First-principles data

## CdHgSe2 (Cm)
PBEsol results
average volume per atom: 29 Å³ per atom

## ZrNi₂Si₂ (I4/mmm), at 2.5 GPa
WC results
average volume per atom: 13 Å³ per atom
measured: ZrNi2Si2 (I4/mmm) at ambient pressure: volume = 13.61 Å³/atom (diffraction)

## RbAcSe2 (P63/mmc)
optB86b-vdW results
average volume per atom: 36 Å³ per atom

## AgAl₃ (Pmmm)
EAM (force field) results
average volume per atom: 17 Å³ per atom

## Ti₂GaN (R3m)
SevenNet-l3i5 (machine-learned potential) results
average volume per atom: 13 Å³ per atom

## MgCd₄S₅ (R3m), -3.6% biaxial strain in the (11-20) plane
PET-MAD-S 1.6 (machine-learned potential) results
average volume per atom: 24 Å³ per atom

## NbRu₂Al (Fm3̄m), +1.6% uniaxial strain along [001]
optB86b-vdW results
average volume per atom: 15 Å³ per atom
measured: unstrained NbRu2Al (Fm-3m): volume = 14.43 Å³/atom (diffraction)

## BiOF (R3̄m)
N12 results
average volume per atom: 15 Å³ per atom
measured: BiOF (P4/nmm): volume = 14.66 Å³/atom (diffraction)

## LiNbO3-type ZnSnO₃ (R3c)
r2SCANh results
average volume per atom: 11 Å³ per atom

## stannite Cu2CdSiTe4 (I-42m), +1% biaxial strain in the (001) plane
PET-OMAD-S (machine-learned potential) results
average volume per atom: 28 Å³ per atom

## Mg3CuAl3Ge2 (P-62m)
PBEsol results
average volume per atom: 17 Å³ per atom

## Ni₃PdIn₄ (Im3̄m)
PBEsol results
average volume per atom: 16 Å³ per atom

## K₃Sb (P6₃/mmc)
MS1 results
average volume per atom: 44 Å³ per atom
measured: volume = 42.02 Å³/atom (diffraction)

## MgInAlTe4 (I-4), -1% uniaxial strain along [100]
r2SCAN results
average volume per atom: 34 Å³ per atom

## YNi₂B₂C (I4/mmm), +1.2% biaxial strain in the (100) plane
PBEsol results
average volume per atom: 11 Å³ per atom

## MgSn₃Se₄ (Cmmm)
r2SCAN results
average volume per atom: 26 Å³ per atom

## Rb2Sb2STe2Se (P1)
r2SCAN results
average volume per atom: 40 Å³ per atom

## Al₃NPAs (Imm2), -1% biaxial strain in the (001) plane
r2SCAN results
average volume per atom: 17 Å³ per atom

## InAl2PAs2 (I-4m2), at 1 GPa
MS2 results
average volume per atom: 23 Å³ per atom

## BaSr2CaSe2S2 (P2/m)
optB88-vdW results
average volume per atom: 30 Å³ per atom

## WVS3Se (P3m1), +1.5% biaxial strain in the (0001) plane
r2SCAN+D3(BJ) results
average volume per atom: 19 Å³ per atom

## Sr2MnO2Cl2 (I4/mmm), -0.8% uniaxial strain along [001]
r2SCAN results
average volume per atom: 19 Å³ per atom

## 2H-Ag
r2SCAN results
average volume per atom: 17 Å³ per atom
measured: volume = 17.81 Å³/atom (diffraction)

## TlCd₂BO₃BrCl (R3)
PBEsol results
average volume per atom: 25 Å³ per atom

## ZrPt₂SSe₅ (P3m1)
GFN1-xTB (tight binding) results
remark: doubtful: it relaxed to a cell whose proportions differ from the given one's by over 8%
average volume per atom: 20 Å³ per atom

## Sn₂Ge₉C (P3m1)
r2SCAN+SOC results
average volume per atom: 23 Å³ per atom

## NaBeP (P6̄m2)
r2SCAN results
average volume per atom: 17 Å³ per atom

## Mg5CdIr4Ag2 (I4/mmm)
SevenNet-0 (machine-learned potential) results
average volume per atom: 17 Å³ per atom

## Ga₂Al₂PAs₃ (Fmm2)
PET-OMat-S (machine-learned potential) results
average volume per atom: 23 Å³ per atom

## antifluorite Li₂Te, -0.5% biaxial strain in the (001) plane
LC-ωPBE results
average volume per atom: 22 Å³ per atom
measured: unstrained Li2Te (Fm-3m): volume = 22.93 Å³/atom (diffraction)

## Sr₄SeTeS₂ (Cmmm)
HSE06 results
average volume per atom: 31 Å³ per atom

## Ti₄CuZn (P4/mmm)
PET-OMat-S (machine-learned potential) results
average volume per atom: 16 Å³ per atom